Simulation summary

SevenNet-l3i5 (machine-learned potential) gives CaTi2O4 (space group Cmcm) a volume of 11.0 A^3/atom. Experimentally, it has a volume of 10.87 Å³/atom (diffraction).
PBEsol predicts that Ni2PtTi2 (space group P4/mbm, No. 127) has a volume of 13.2 A^3/atom.
PET-OMat-S (machine-learned potential) predicts that CoRuTi2Si2 (space group Pmn21, No. 31) has a volume of 13.9 A^3/atom.
HSE06 gives Zn3Ni6V2Ta (space group Cmmm, No. 65) a volume of 12.1 A^3/atom.
r2SCAN gives Li2SnF6 (lithium hexafluorostannate) (space group P321, No. 150) a volume of 11.3 A^3/atom.
SCAN gives VTi3N4 (space group Pm-3m, No. 221) a volume of 9.4 A^3/atom.
r2SCAN gives Sn2Au7PdSr4Ge6 (space group I-42m, No. 121) a volume of 22.1 A^3/atom.
PBEsol predicts that Zn2HgCdMg2Te6 (space group C2, No. 5) has a volume of 31.8 A^3/atom.
LDA predicts that tetragonal scheelite bismuth vanadate (space group I41/a, No. 88) has a volume of 12.3 A^3/atom. In the lab, BiVO4 (Pbcn) shows a volume of 13.44 Å³/atom (diffraction).
r²SCAN+rVV10 gives Zr2Hf6Ti (space group Amm2, No. 38) a volume of 21.4 A^3/atom.
r²SCAN+D3(BJ)+SOC predicts that KPtF6 (potassium hexafluoroplatinate(V)) (space group R-3m, No. 166) has a volume of 14.6 A^3/atom.
MACE-MPA-0 (machine-learned potential) predicts that Y5Sc4In4 (space group I4/m) has a volume of 27.2 A^3/atom.
r2SCAN predicts that Zn3CdS4 (space group R3m, No. 160) has a volume of 20.9 A^3/atom.
r2SCAN gives Hg3TeSe2 (space group Cmc21) a volume of 31.6 A^3/atom.
PBEsol gives HgMg2S2Se (space group Cm) a volume of 24.6 A^3/atom.
rev-vdW-DF2 predicts that Ta2HfTe6 (space group C2/m, No. 12) has a volume of 27.5 A^3/atom.
PBEsol gives BiAu4Sr4Sb (space group P4/m, No. 83) a volume of 27.2 A^3/atom.
rev-vdW-DF2 predicts that Ge6As4SbP (space group Cm, No. 8) has a volume of 23.9 A^3/atom.
PBEsol predicts that Ga3PtRu2 (space group P4/mmm, No. 123) has a volume of 13.7 A^3/atom.
EAM (force field) predicts that NiPt4Co (space group P4/mmm, No. 123) has a volume of 13.5 A^3/atom.
SevenNet-0+D3(BJ) (machine-learned potential) gives HfZrMo4O16 (space group Pm) a volume of 18.4 A^3/atom.
r2SCAN gives Ir3MoTi4 (space group I4/mmm, No. 139) a volume of 14.9 A^3/atom.
SevenNet-0 (machine-learned potential) predicts that Ni4TiZrHfAs4 (space group Pm, No. 6) has a volume of 15.8 A^3/atom.
HSE12s predicts that FeZrScSiGe (space group Cm, No. 8) has a volume of 16.3 A^3/atom.